DFT results

| crystal | symmetry | measured | method | result |
|---|---|---|---|---|
| C6H2N14O4 | #14 | volume = 11.48 Å³/atom (173 K, diffraction) | r²SCAN+rVV10 | V/N 11.2 A^3/atom |
| Hf2Rh3Ti | #164 | - | r2SCAN | ratio of absorption cross-section to particle volume for a small sphere suspended in water at wavelengths of 400 to 700 nm 17 μm²/μm³; ratio of absorption cross-section to particle volume for a small sphere suspended in water at wavelengths of 700 to 1350 nm 7.4 μm²/μm³ |
| Ca4Ag3Zn | Pmm2 | - | r2SCAN | Ag–Zn nearest-neighbor distance 2.74 Å; closest Ag–Ag contact distance 2.83 Å; Ca–Ag nearest-neighbor distance 3.14 Å; Ca–Zn nearest-neighbor distance 3.15 Å |
| LiCu3HfS4 | P-43m | - | r2SCAN | SOC-corrected cohesive energy 4.39 eV/atom |
| La3Mg4Ni4 | #71 | - | r2SCAN | interband ε_2 at 3 eV 10; interband ε_2 at 5 eV 3.7 |
| AgAuCuIn | #216 | - | r2SCAN | formation energy from the elements -0.04 eV/atom |
| Au12Cu6Ge | #148 | - | r2SCAN | g(E_F) 0.28 per eV per atom |
| Zr6Co5Ni | Immm | - | r2SCAN | number of electrons in occupied 4d states per Zr atom 3.2; E_F-referenced center of mass of the occupied Zr 4d partial DOS -2.35 eV; number of electrons in occupied 3d states per Co atom 7.7; E_F-referenced center of mass of the occupied Co 3d partial DOS -2.42 eV; number of electrons in occupied 3d states per Ni atom 8.8; E_F-referenced center of mass of the occupied Ni 3d partial DOS -2.32 eV |